[r2SCAN+D4] 1T-rhodium ditelluride (space group P-3m1): bulk modulus = 58 GPa
[r²SCAN] LaMg5Ir2 (space group Immm): density = 6.31 g/cm³, energy above competing phases = 13 meV/atom, cohesive energy = 3.76 eV/atom, states at Fermi level = 0.39 per eV per atom
[HSE06] Ag2InGaSe4 (space group I-4): volume = 26.6 Å³/atom
[r2SCAN+rVV10] Mg3ZnTe4 (space group P-43m): net moment = 0.00 μB/atom
[r2SCAN+U] Sr16Ni15OsO48 (space group Cm): bulk modulus = 92 GPa
[r2SCAN, against HSE06's band edges] BeCdGe2As4 (space group I-4), native Be interstitial: defect's donor level, below the conduction-band bottom = 0.38 eV, defect's deepest level, from the nearer band edge = 0.38 eV
[a hydrogen-like model (on r2SCAN's band mass)] Mg2SnGeN4 (space group Pmn21), interstitial Ag atom (remark: a hydrogen-like estimate): defect's donor level, below the conduction-band bottom = 0.03 eV
[the study of adsorption in HSE06+D4 (starting from r2SCAN+rVV10's structures)] (102) Ga4GeSb2Se surface (space group I-42m): adsorption energy of CO by HSE06+D4 = -0.44 eV
[r²SCAN] TlSc31O32(O2)16 (space group Cm): net moment = 0.00 μB/atom
[r2SCAN+U] NiMnV4O12 (space group P-1): shear modulus = 44 GPa, Young's modulus = 109 GPa
[r2SCAN+rVV10] AgHg2AlTe4 (space group I-42m), (001) surface: ionization energy = 5.34 eV
[the study of a defect (r2SCAN, against HSE06's band edges, with one trapped carrier's self-interaction removed)] lanthanum gallium garnet (space group Ia-3d), interstitial Al atom: defect's formation energy in mid-gap, under the growth that favours it = 1.05 eV, interstitial's formation energy in mid-gap, from its element = -2.37 eV
[the study of a defect (r2SCAN, against HSE06's band edges, with one trapped carrier's self-interaction removed)] AlTaO4 (space group C2/m), interstitial Na: defect's formation energy in mid-gap, under the growth that favours it = -0.84 eV, interstitial's formation energy in mid-gap, from its element = -2.36 eV
[r²SCAN] Y6RuO12 (space group R-3) (remark: the magnetic order is undecided): largest atomic moment = 1.10 μB, magnetisation = 0.09 T, lead of parallel spins over the best other order = 1 meV per magnetic atom
[a Pourbaix diagram (r2SCAN, with tabulated energies of ions and oxides)] YZr2N3 (space group I4/mmm), pH: 7: driving force to decompose in water at pH 7 and 1.23 V = 3.94 eV per atom, share of its atoms other than O and H that dissolve or leave as gas at pH 7 and 1.23 V = 67 %, volume of the solids with oxygen that it turns into at pH 7 and 1.23 V, over its own = 0.9
[r2SCAN+U] Bi2FeGaO6 (space group R3) (remark: with spin-orbit coupling): energy above competing phases = 44 meV/atom
[HSE06] BiAl(BO3)2 (space group C2): calculated least direct gap = 6.01 eV, calculated band gap with spin-orbit coupling = 5.17 eV
[r²SCAN] Gd2MgIr2 (space group Immm) (remark: the magnetic order is undecided): largest atomic moment = 7.08 μB, magnetisation = 0.00 T, size of the spin polarisation at Fermi level = 0.00 %, lead of parallel spins over the best other order = -1 meV per magnetic atom
[LDA] Ga3AlN4 (space group Pm): net moment = 0.00 μB/atom
[r²SCAN] ZrIrCu (space group Cmcm): density = 11.75 g/cm³, energy above competing phases = -1 meV/atom, cohesive energy = 6.22 eV/atom, states at Fermi level = 0.59 per eV per atom
[r²SCAN] (101) Ca3Pd2Cu surface (space group Pnma): work function = 2.73 eV
[RPBE] (130) Zr3AlN surface (space group Cmcm): adsorption energy of H by RPBE = -1.07 eV
[r²SCAN] HfZr3BN3 (space group Pm-3m): density = 8.40 g/cm³, energy above competing phases = 46 meV/atom, cohesive energy = 7.15 eV/atom, states at Fermi level = 0.29 per eV per atom
[r2SCANh] LiCu11(PO4)4 (space group Cm): density = 4.96 g/cm³, energy above competing phases = 92 meV/atom
[r²SCAN] GeSiS4 (space group I-4): density = 2.72 g/cm³, energy above competing phases = 9 meV/atom, cohesive energy = 3.97 eV/atom
[r2SCANh] Ca3SbN (space group Pm-3m): calculated band gap = 1.22 eV
[r2SCAN+rVV10] NiHfBr6 (space group P-31c): largest atomic moment = 1.54 μB, magnetisation = 0.00 T, lead of parallel spins over the best other order = -3 meV per magnetic atom
[HSE06] AgGeSiAs3 (space group Cm): net moment = 0.00 μB/atom
[r2SCAN+U, scaled to measurement] LiMg3(PO4)(P2O7) (space group Pnma): energy of Mn²⁺'s emission from r2SCAN+U = 1.94 eV
[r²SCAN] Ti2TaC3 (space group Pnma): bulk modulus = 291 GPa
[r²SCAN] Sc2Fe3Ir (space group R-3m): mean linear thermal expansion at 300 K in the full quasi-harmonic approximation by r2SCAN = 8.6 10⁻⁶/K, share of the positive part of the expansion at 300 K that modes with a negative Grüneisen parameter cancel, by r2SCAN = 0.00 %
[r2SCAN+U, at the ground state's structure] LaSi3N5 (space group P212121): estimated depth of Ce³⁺'s 5d level below the conduction band = 0.53 eV